perovskite NaCoF3 by DFT (r2SCAN) (remark: not the ground state) → volume 11.6 Å³ per atom; vs experiment: volume 11.83 Å³/atom (293 K, diffraction)